Calculated properties

Calculations on ZnRuP2 (R3m, no. 160) (biaxially strained by +0.8% in the (0001) plane) with DFT-PBEsol yield a near-Fermi-level density of states (DOS, window half-width ≈ 0.2 eV) of 0.740 states/eV per atom, a Fermi velocity averaged over the Fermi surface of 3.636 10⁵ m/s, a strain-induced change in total energy of 1.245 meV per atom and an average in-plane stress (σxx + σyy)/2 (tensile > 0) of 1.292 GPa.
With DFT-PBEsol, we obtain for Co3Pt2Pd (P4/mmm) (+0.8% uniaxial strain along [110]) a near-Fermi-level density of states (DOS, window half-width ≈ 0.2 eV) of 1.153 states/eV per atom, a spin polarisation near the Fermi level of -68.65 %, a largest single-site spin moment (m_max) of 1.851 Bohr magnetons and a longitudinal stress in uniaxial tension (+) or compression (−) of 1.696 GPa.
Calculations on Ge2Al2Te5 (P-3m1, no. 164) with rev-vdW-DF2 (remark: doubtful) yield a near-Fermi-level density of states (DOS, window half-width ≈ 0.2 eV) of 0.116 states/eV per atom.
Calculations on GeS2 (P4_2/mnm, no. 136) (in the unit cell of SnS2) with DFT (r2SCAN) yield a near-Fermi-level density of states (DOS, window half-width ≈ 0.2 eV) of 0.253 states/eV per atom.
With DFT (LDA), we obtain for LaY (P-6m2, no. 187) (at a pressure of 4 GPa) a near-Fermi-level density of states (DOS, window half-width ≈ 0.2 eV) of 1.448 states/eV per atom.
Calculations on BiAs3Se2Te4 (Imm2, no. 44) (in the unit cell of BiP3Se2Te4) with revPBE yield a near-Fermi-level density of states (DOS, window half-width ≈ 0.2 eV) of 0.537 states/eV per atom.
With DFT-PBE, we obtain for Ni (Fm-3m) a near-Fermi-level density of states (DOS, window half-width ≈ 0.2 eV) of 1.649 states/eV per atom, a Fermi velocity averaged over the Fermi surface of 2.867 10⁵ m/s, a spin polarisation near the Fermi level of -79.00 % and a largest single-site spin moment (m_max) of 0.637 Bohr magnetons. Measurements on it find an ordered moment of 0.6 μB (for Ni, reduced to saturation at 0 K).
With DFT-PBE, we obtain for TaVCSn (Pmm2, no. 25) (in the unit cell of GeVCSn) a near-Fermi-level density of states (DOS, window half-width ≈ 0.2 eV) of 0.885 states/eV per atom and a Fermi velocity averaged over the Fermi surface of 1.667 10⁵ m/s.
Calculations on In2GaSb3 (P3m1, no. 156) (biaxially strained by +3% in the (0001) plane) with DFT-PBEsol (remark: doubtful) yield a near-Fermi-level density of states (DOS, window half-width ≈ 0.2 eV) of 0.051 states/eV per atom and a strain-induced change in total energy of 15.50 meV per atom.
With DFT-PBE, we obtain for TiSi (Cmmm, no. 65) (under biaxial strain of +2.4% in the (100) plane, other dimensions fixed) a near-Fermi-level density of states (DOS, window half-width ≈ 0.2 eV) of 0.591 states/eV per atom, a strain-induced change in total energy of 14.52 meV per atom and an average in-plane stress (σxx + σyy)/2 (tensile > 0) of 6.223 GPa.
With DFT-PBEsol, we obtain for TaNbCN (R3m, no. 160) (biaxially strained by +1% in the (0001) plane) a near-Fermi-level density of states (DOS, window half-width ≈ 0.2 eV) of 0.296 states/eV per atom, a Fermi velocity averaged over the Fermi surface of 7.720 10⁵ m/s, a strain-induced change in total energy of 3.857 meV per atom and an average in-plane stress (σxx + σyy)/2 (tensile > 0) of 5.812 GPa.
With rVV10, we obtain for FeSbS2Se2 (P-6m2, no. 187) (remark: not the ground state) a near-Fermi-level density of states (DOS, window half-width ≈ 0.2 eV) of 0.565 states/eV per atom, a spin polarisation near the Fermi level of -30.73 % and a largest single-site spin moment (m_max) of 1.977 Bohr magnetons.
With rSCAN, we obtain for Ag5PdSn2 (Pmm2) a near-Fermi-level density of states (DOS, window half-width ≈ 0.2 eV) of 0.276 states/eV per atom.
With DFT (r2SCAN), we obtain for Sn2Ge3 (Cm) (+2.25% biaxial strain in the (001) plane) a near-Fermi-level density of states (DOS, window half-width ≈ 0.2 eV) of 0.038 states/eV per atom, a strain-induced change in total energy of 8.968 meV per atom and an average in-plane stress (σxx + σyy)/2 (tensile > 0) of 2.351 GPa.
With optB88-vdW, we obtain for YNbSe4 (P-6m2) a near-Fermi-level density of states (DOS, window half-width ≈ 0.2 eV) of 1.254 states/eV per atom.
With DFT (LDA), we obtain for rutile MoO2 (P4_2/mnm, no. 136) a near-Fermi-level density of states (DOS, window half-width ≈ 0.2 eV) of 0.295 states/eV per atom.
Calculations on TaWSe2Te2 (P3m1) (+2% biaxial strain in the (0001) plane) with rev-vdW-DF2 yield a near-Fermi-level density of states (DOS, window half-width ≈ 0.2 eV) of 0.519 states/eV per atom, a strain-induced change in total energy of 9.308 meV per atom and an average in-plane stress (σxx + σyy)/2 (tensile > 0) of 3.161 GPa.
Calculations on Zr2SSe2Te (P3m1, no. 156) with PBE+D3(BJ) yield a near-Fermi-level density of states (DOS, window half-width ≈ 0.2 eV) of 0.437 states/eV per atom.
With DFT-PBEsol, we obtain for Fe4PtNi3 (C2/m) (-1% biaxial strain in the (001) plane) a near-Fermi-level density of states (DOS, window half-width ≈ 0.2 eV) of 0.621 states/eV per atom, a spin polarisation near the Fermi level of -34.80 %, a largest single-site spin moment (m_max) of 2.605 Bohr magnetons, a strain-induced change in total energy of 3.741 meV per atom and an average in-plane stress (σxx + σyy)/2 (tensile > 0) of -5.098 GPa.
With TPSS, we obtain for La2AgInSb4 (P-4m2) (at 6 GPa) a near-Fermi-level density of states (DOS, window half-width ≈ 0.2 eV) of 0.468 states/eV per atom.
With revTPSS, we obtain for MgCd2SnO4 (P3m1, no. 156) a near-Fermi-level density of states (DOS, window half-width ≈ 0.2 eV) of 0.084 states/eV per atom.
With DFT-PBE, we obtain for L10 TiGa (P4/mmm, no. 123) a near-Fermi-level density of states (DOS, window half-width ≈ 0.2 eV) of 0.710 states/eV per atom and a Fermi velocity averaged over the Fermi surface of 4.224 10⁵ m/s.
Calculations on Au5Sb (R32, no. 155) with WC yield a near-Fermi-level density of states (DOS, window half-width ≈ 0.2 eV) of 0.284 states/eV per atom.
With DFT (LDA), we obtain for eta2-AlCu (uniaxial strain ε = +1.6% along [100]) a near-Fermi-level density of states (DOS, window half-width ≈ 0.2 eV) of 0.203 states/eV per atom.